Compound & Symmetry & System & Method & Remark & Result & lab value \\
\hline
RuIr & R-3m & - & GGA-PBEsol & - & average volume per atom 13.7 Å³/atom & - \\
Pt3SSe5 & P31m & sheet, number of layers: 2 & PBE+D3(BJ) & doubtful & conduction band minimum below the vacuum level 4.74 eV & - \\
Hf2SnS6 & C2/m & sheet, 2 layers & optB88-vdW & - & cleavage energy 0.39 J/m2 & - \\
SnSi5Ge5C & Pm & - & GGA-PBEsol & - & ρ_calc 4.346 g/cm^3; average nearest-neighbor distance ⟨dNN⟩ 2.259 Å; a 6.659 Å; cell length b 3.822 Å; c 9.525 Å; conventional unit-cell parameter β 90.20 ° & - \\
orthorhombic perovskite SrZrO3 (100) & Pnma & thickness t = 5.8 Å & PW91 & doubtful: it includes the strain energy of another functional's geometry & surface energy γ 1.15 J/m2 & - \\
TaMoSe4 & P-6m2 & Sb substituting for Ta (SbTa), sublattice concentration 1/4 & rev-vdW-DF2 & - & a 3.424 Å; c 12.96 Å; mean dopant–neighbour distance over the 6 closest atoms 2.760 Å; relative change in volume per atom 3.039 % & - \\
GaAlAsSb & R3m & - & PET-OMat-S (machine-learned potential) & - & compression modulus 55 GPa & - \\
CoCu2Ti & P4mm & - & GGA-PBE & doubtful: it includes the strain energy of another functional's geometry & formation energy per atom -0.07 eV atom⁻¹ & - \\
SnGeO4 & Pmn2_1 & neutral O monovacancy (VO) (next to 3 Ge), 24-atom supercell & LDA & - & calculated largest spacing between adjacent energy levels near the Fermi level 0.282 eV; calculated electronic gap between occupied and empty levels 0.282 eV & - \\
B1 MgS (110) & - & thickness t = 11.0 Å & HSE06@PBE & - & calculated minimum direct band gap 2.805 eV & - \\
GaTaO4 & Cmc2_1 & - & revPBE & - & electron effective mass 0.74 m_e & - \\
V3Co & Pm-3n & - & GGA-PBEsol & - & N(E) within ~0.4 eV of EF 0.968 states/eV per atom & - \\
TiMo2 & P21/m & (010) surface, 4.4 Å film & PET-OMat-S (machine-learned potential) & - & surface energy γ 2.34 J/m2 & - \\
TaNbC2 & P-6m2 & - & r²SCAN & doubtful: it includes the strain energy of another functional's geometry & formation energy per atom -0.57 eV atom⁻¹ & - \\
ZrSiC2 (11-20) & P6_3mc & thickness t = 8.4 Å & HSE06@PBE & - & calculated band gap 0.83 eV & - \\
SnCoO2 & R-3m & Sb substituting for Sn, 1 in 7 & r²SCAN & - & N(E) within ~0.4 eV of EF 0.226 states/eV per atom & - \\
RbKBa6 & P-6m2 & - & PET-OMat-S (machine-learned potential) & - & formation energy per atom 0.10 eV atom⁻¹ & - \\
In5As4Sb & I-4m2 & Sn substituting for In (site 1 of 3), 10% Sn & GGA-PBEsol & - & calculated electronic gap between occupied and empty levels 0.000 eV & - \\
Al5In3Ga4As12 & P1 & - & GGA-PBE & - & average volume per atom 24.9 Å³/atom & - \\
Sb4Se3Te3 & P-1 & Bi substituting for Se (3-fold site), 1 in 9 & GGA-PBE & - & substitution energy 0.61 eV & - \\
TaMn2Al & Fm-3m & (110) surface, 8.4 Å film & GGA-PBE & doubtful: it includes the strain energy of another functional's geometry & surface energy γ 2.38 J/m2 & - \\
MgCuO2 & P21/m & Ga substituting for Cu (site 2 of 2), 1 in 8 & SevenNet-0 (machine-learned potential) & - & substitution energy -2.59 eV & - \\
BiInSe3 & P21/m & sheet, 2 layers & PET-OMat-S+D3(BJ) (machine-learned potential) & - & cleavage energy 0.37 J/m2 & - \\
InGa2AlP4 & Aem2 & - & PET-OMat-S (machine-learned potential) & - & excess enthalpy over a mechanical mixture of Pmm2 Ga3AlP4 and Pmm2 In3AlP4 6.254 meV/atom & - \\
t-Te (0001) & - & thickness t = 18.0 Å & GGA-PBEsol & - & workfunction 5.10 eV & Te (hexagonal, P3121): work function 4.95 eV \\
α-Sr2VO4 & I4/mmm & (001) surface, 18.8 Å film & GGA-PBEsol & - & workfunction 1.84 eV & - \\
alpha-cristobalite SiO2 (110) & P4_12_12 & thickness t = 10.5 Å & HSE06@PBE & - & calculated minimum direct band gap 4.473 eV & bulk SiO2 (P42/mnm): optical gap 8.75 eV (single crystal, 290 K, optical absorption threshold) \\
ZrGa2-type TiAl2 & - & - & r²SCAN+D3(BJ)-ATM & - & average volume per atom 15.5 Å³/atom & volume 16.09 Å³/atom (diffraction) \\
ZrO2 (100) & Pca2_1 & thickness t = 8.0 Å & HSE06@PBE & - & calculated minimum direct band gap 5.595 eV & bulk ZrO2 (monoclinic, P21/c): smallest direct gap 5.3 eV (electron energy loss spectroscopy) \\
Ba2AlTaO6 & P4/mmm & Cd substituting for Al (CdAl), sublattice concentration 1/4 & HSE & doubtful & calculated largest spacing between adjacent energy levels near the Fermi level 1.686 eV; calculated electronic gap between occupied and empty levels 0.599 eV; total spin magnetic moment of the cell 1 μ_B; largest single-site spin moment (m_max) 0.212 μ_B & - \\
MgCd2Zn3O6 & C2 & - & GGA-PBE & - & calculated band gap 0.56 eV & - \\
PbBr2 & R-3m & sheet, number of layers: 1 & rVV10 & - & cleavage energy 0.23 J/m2 & - \\